Calculated properties

ZrZnCu₂Se₄ [Fmm2] | DFT (r2SCAN) | V/N: 23.1 Å³/atom
NiPd₃Co₄ [Immm] | DFT (PBEsol) | V/N: 12.1 Å³/atom
Li₂MgSiS₄ [I4̄2m] | r²SCAN-L | V/N: 19.6 Å³/atom
H₈TiN₂F₆ [P3̄m1] | rev-vdW-DF2 | V/N: 8.3 Å³/atom; vs experiment: volume = 8.39 Å³/atom (diffraction)
In7AlSb8 [Amm2] | PET-OMat-S (machine-learned potential) | V/N: 35.7 Å³/atom
La2BiAs [P4/mmm], at 2 GPa | DFT (PBEsol) | V/N: 30.9 Å³/atom
RhIn2 [Fm-3m] | BEEF-vdW | V/N: 22.3 Å³/atom
SnHfSr₂Se₆ [P4mm] | DFT (PBEsol) | V/N: 28.6 Å³/atom
ZrV₂MgO₆ [R3], spin polarization neglected | DFT (PBEsol) | V/N: 10.3 Å³/atom
Ru₈Mo [I4/mmm] | SevenNet-0 (machine-learned potential) | V/N: 14.2 Å³/atom
Co₂TiTa [Pmmm], ordered P4/mmm structure | DFT (r2SCAN) | V/N: 13.5 Å³/atom
Cu₁₁Co [C2/m], under biaxial strain of +3% in the (010) plane | SevenNet-0 (machine-learned potential) | V/N: 12.1 Å³/atom
In₃Pd₄ [R3̄] | r²SCAN+SOC | V/N: 17.1 Å³/atom
Zn₃HgSTe₃ [R3m], under biaxial strain of +1.5% in the (0001) plane | DFT (r2SCAN) | V/N: 28.4 Å³/atom
Sn₂CuNi₈Co [P3m1] | HISS (remark: doubtful: the cell isn't fully relaxed) | V/N: 12.6 Å³/atom
Hg₂CdMgTe₄ [I4̄2m] | PET-MAD-S 1.6+D3(BJ) (machine-learned potential) | V/N: 34.3 Å³/atom